DFT results

| compound | symmetry | system | method | remark | result | lab value |
|---|---|---|---|---|---|---|
| brookite TiO<sub>2</sub> | - | - | GFN1-xTB (tight binding) | - | volume 10 Å³ per atom | volume = 10.72 Å³/atom (diffraction) |
| RaPdCl<sub>6</sub> | R-3m, No. 166 | - | BEEF-vdW | - | elastic Debye temperature 149.1 K | - |
| CrMoC2 | P-6m2 | - | r²SCAN | - | energy of formation 0.0 eV per atom | - |
| HgI | I4/mmm, No. 139 | pressure: 2 GPa | LDA | - | computed smallest direct gap 1.751 eV | - |
| RhCu<sub>5</sub> | Cmmm, No. 65 | - | r²SCAN+SOC | - | energy of formation 0.0 eV per atom | - |
| Sc3O4Br | P4/mmm | - | r²SCAN | doubtful | hole mass (harmonic mean over directions) 0.954 m_e | - |
| TiPt<sub>2</sub>Al | Fm-3m, No. 225 | - | r²SCAN+SOC | - | density of states within about 0.2 eV of the Fermi level 0.748 states/eV per atom; mean Fermi velocity 4.107 10⁵ m/s | - |
| Zr2HgAl | P4/mmm | - | RPA@r²SCAN | - | energy of formation -0.4 eV per atom | - |
| FeNi<sub>3</sub> | I4/mmm, No. 139 | - | PBEsol+DMFT | - | largest lasting moment of a d shell in the paramagnet 2.511 μB; largest instantaneous moment of a d shell 2.737 μB | - |
| Y<sub>2</sub>Rh<sub>4</sub>In<sub>3</sub> | P-3m1, No. 164 | - | GGA-PBEsol | - | energy of formation -0.6 eV per atom | - |
| C10H10Ru | Pnma | - | r²SCAN50 | - | computed band gap 8.4 eV | - |
| Li3VO4 | C2/m | on the lattice of Li3NbO4 | GGA-PBEsol | - | shear modulus (Hill average) 35.37 GPa; Young's modulus (Hill average) 87.02 GPa; Poisson's ratio (Hill average) 0.230; longitudinal speed of sound in a polycrystal 5.740 km/s; transverse speed of sound in a polycrystal 3.399 km/s | - |
| In<sub>3</sub>BP<sub>4</sub> | Amm2, No. 38 | - | HSE | - | energy of formation -0.1 eV per atom | - |
| MgCo<sub>2</sub>Pb | P4/mmm, No. 123 | - | MACE-MPA-0 (machine-learned potential) | - | lowest optical phonon at the zone centre (negative if imaginary) 99.81 cm⁻¹ | - |
| VBAsO | P4/nmm, No. 129 | - | r²SCAN | - | volume 14 Å³ per atom | - |
| In6TeSe2S3 | P3m1 | - | HSE06+D3 | - | volume 30 Å³ per atom | - |